Calculated properties

Pt-In compound PtIn7 (space group Fm-3m)
functional: r²SCAN
calculated bandgap energy: 0.0 eV

C6H4BrNO3 (space group P21/c), at 3 GPa
functional: HSE06+D3
remark: doubtful
harmonic mean of the directional hole effective masses: 1.024 m0

CoO (space group F-43m), spins tetrahedral
functional: rVV10
largest local magnetic moment (spin contribution): 2.018 μ_B
experimental value: CoO (Fm-3m): ordered moment 3.8 μB (for Co, bulk)

InGa3N3Sb (space group Cm)
functional: HSE
calculated bandgap energy: 0.0 eV

Hf-Zr-In compound Hf3Zr2In3 (space group Immm)
functional: HSE
near-Fermi-level density of states (DOS, window half-width ≈ 0.2 eV): 0.552 states/eV per atom
isotropic shear modulus μ (Hill approximation): 49.95 GPa
Young's modulus (Voigt–Reuss–Hill average): 129.4 GPa
Poisson's ratio (Voigt–Reuss–Hill average): 0.296
speed of sound (longitudinal, polycrystalline): 4.144 km s⁻¹
transverse sound velocity v_t of the polycrystalline aggregate: 2.231 km s⁻¹

SrNb2O6 (space group P-31m), -2.4% biaxial strain in the (0001) plane, other dimensions held
functional: r²SCAN
calculated minimum direct energy gap: 4.291 eV
experimental value: unstrained SrNb2O6 (P21/c): band gap 4.18 eV (powder, UV-vis diffuse reflectance absorption edge)

infinite-layer SrCuO2 (space group P4/mmm), -1.5% uniaxial strain along [001]
functional: rMS-RPBEl
cell volume per atom: 14 Å³ per atom

barium copper cadmium telluride Ba2Cu2Cd2Te5 (space group P1), P1-ordered, unlike-pair fraction 59%
functional: GGA-PBEsol
formation energy: -0.7 eV atom⁻¹

hafnium titanium tin sulfide HfTiSnS6 (space group R-3)
functional: rev-vdW-DF2
formation energy: -1.2 eV atom⁻¹

In5C3N (space group P6_3mc), (10-10) plane strained biaxially by +1.5%, remaining dimensions unchanged
functional: vdW-DF2
elastic strain energy: 3.298 meV per atom
mean biaxial stress (tension positive): 1.973 GPa

Pd5Ni2Si2Ge2 (space group P3m1)
functional: MACE-MPA-0 (machine-learned potential)
remark: without LO-TO splitting
highest-frequency Γ mode without LO–TO splitting: 327 cm^-1

francium silver copper sulfide FrAg2CuS2 (space group C2/m)
functional: GGA-PBEsol
static k value: 7

AlAsSiS (space group P3m1)
functional: r²SCAN+D3(BJ)
cell length a: 3.632 Å
cell length c: 7.848 Å
D_calc: 3.001 g/cm³
mean nearest-neighbour distance: 2.340 Å

MnRhNiAl (space group Pmmm)
functional: GGA-PBEsol
cell length a: 3.156 Å
lattice parameter b: 3.952 Å
cell length c: 4.047 Å
D_calc: 8.011 g/cm³
mean nearest-neighbour distance: 2.529 Å

beryllium sodium fluoride BeNa2F4 (space group I-42m)
functional: r²SCAN
effective mass of electrons: 0.62 m0

TiCrAs (space group P-62m)
functional: GGA-PBEsol
calculated bandgap energy: 0.0 eV